DFT results

TiTaO$_4$ in #109
functional: r²SCAN
lattice parameter a: 6.664 angstrom
c-axis lattice parameter: 6.123 angstrom
crystallographic density D$_x$: 7.153 g/cm^3
average nearest-neighbor distance: 1.970 angstrom

YZnPO in #166
functional: PBEsol
lattice parameter a: 3.846 angstrom
c-axis lattice parameter: 29.97 angstrom
crystallographic density D$_x$: 5.224 g/cm^3
average nearest-neighbor distance: 2.293 angstrom
experiment: a = 3.883 Å

SnGeSi$_4$ in #156, 8 GPa
functional: TM
calculated bandgap energy: 0.00 eV

ScMo$_5$ in #12, (001) biaxial strain, ε = -1.5%
functional: PBEsol
calculated bandgap energy: 0.00 eV

Ba$_2$SnPbO$_6$ in #12, -1% axial strain in the [100] direction
functional: r²SCAN
remark: without LO-TO splitting
ω$_{max}$(Γ): 697 1/cm

Hf$_2$ZrS$_4$Te$_2$ in #156
functional: optB88-vdW
density of states within about 0.2 eV of the Fermi energy: 0.265 states/eV per atom

Fr$_2$MnI$_2$Cl$_4$ in #139, (001) biaxial strain, ε = +0.5%
functional: HSE06
calculated bandgap energy: 1.07 eV

GaAl$_2$As$_2$Sb in #6
functional: mBJ
hole effective mass m$_h$* harmonically averaged over directions: 0.250 m0